Calculated properties

| Crystal | Space group | Case | observed | Method | Remark | Result |
|---|---|---|---|---|---|---|
| YScTa2O8 | P2, monoclinic | +0.75% uniaxial strain along [100] | - | MACE-MPA-0 (machine-learned potential) | - | mean atomic volume 12.6 Å^3/atom |
| β-diplatinum silicide | - | -1.5% biaxial strain in the (0001) plane | - | r2SCAN+SOC | - | electronic density of states near the Fermi level (within about 0.2 eV) 0.207 states/eV per atom; E_strain 5.240 meV per atom; direction-averaged in-plane stress σip (positive for tension) -3.890 GPa |
| rhombohedral potassium niobate | - | at 2 GPa | - | DFT (PBEsol) | - | arithmetic mean of the Voigt and Reuss shear moduli 52.30 GPa; polycrystalline Young's modulus (Hill) 140.5 GPa; elastic stiffness coefficient c11 258.8 GPa; elastic stiffness coefficient c12 109.7 GPa; elastic stiffness coefficient c13 88.25 GPa |
| Co2NiSi6 | I4/mmm, tetragonal | - | - | WC | - | theoretical Eg 0.00 eV |
| IrCuAl2 | P4/mmm, tetragonal | - | - | DFT (PBE) | - | mean atomic volume 13.5 Å^3/atom |
| Na2Mg2GeSe | Pmm2, orthorhombic | - | - | SevenNet-l3i5 (machine-learned potential) | doubtful: it relaxed to a cell whose proportions differ from the given one's by over 8%; without LO-TO splitting | ω_max(Γ) 347 cm-1 |
| VWS3Se | P3m1, trigonal | - | - | PW91 | - | total magnetic moment per atom 0.13 μB per atom |
| VWO5 | Pmn21, orthorhombic | - | - | DFT (PBEsol) | - | total magnetic moment per atom 0.12 μB per atom |
| ZrPtSe4 | P21/m, monoclinic | - | - | rev-vdW-DF2 | - | crystal density 7.069 g cm⁻³; mean nearest-neighbor separation 2.585 Å; a 7.681 Å; b lattice parameter 3.748 Å; c lattice constant 9.830 Å; lattice angle β of the conventional cell 91.63 degrees |
| Ga5Al3Se6S2 | P3m1 | +1% biaxial strain in the (0001) plane | - | PBE+D3(BJ) | - | hole effective mass mh* harmonically averaged over directions 0.332 m_e; E_strain 1.478 meV per atom; direction-averaged in-plane stress σip (positive for tension) 1.120 GPa |
| WReS2Te2 | P3m1 | - | - | r2SCAN+rVV10 | - | electronic density of states near the Fermi level (within about 0.2 eV) 0.509 states/eV per atom |
| ZrSSe | P3m1, trigonal | - | - | PBE+D3(BJ) | - | mean atomic volume 23.1 Å^3/atom |
| In3BAs4 | Pm, monoclinic | - | - | PET-OMat-S (machine-learned potential) | - | mean atomic volume 25.1 Å^3/atom |
| CoPtPdNi | P4mm, tetragonal | - | - | EAM (force field) | - | bulk modulus K 196 GPa |
| zinc-blende ZnS | F-43m | - | shear modulus 31.5 GPa (cubic), Young's modulus 74.5 GPa (Cleartran), C11 104.62 GPa (β, single crystal), C12 65.3 GPa (single crystal, 300 K), C44 44.83 GPa (zinc blende) | DFT-LDA | - | arithmetic mean of the Voigt and Reuss shear moduli 37.33 GPa; polycrystalline Young's modulus (Hill) 97.98 GPa; elastic stiffness coefficient c11 117.6 GPa; elastic stiffness coefficient c12 71.74 GPa; elastic stiffness coefficient c44 51.73 GPa |
| NiCu2 | Fm-3m, cubic | - | - | RPBE | - | arithmetic mean of the Voigt and Reuss shear moduli 2.66 GPa; polycrystalline Young's modulus (Hill) 7.91 GPa; elastic stiffness coefficient c11 126.0 GPa; elastic stiffness coefficient c12 124.0 GPa; elastic stiffness coefficient c44 4.97 GPa; Poisson's ratio (Voigt–Reuss–Hill average) 0.489 |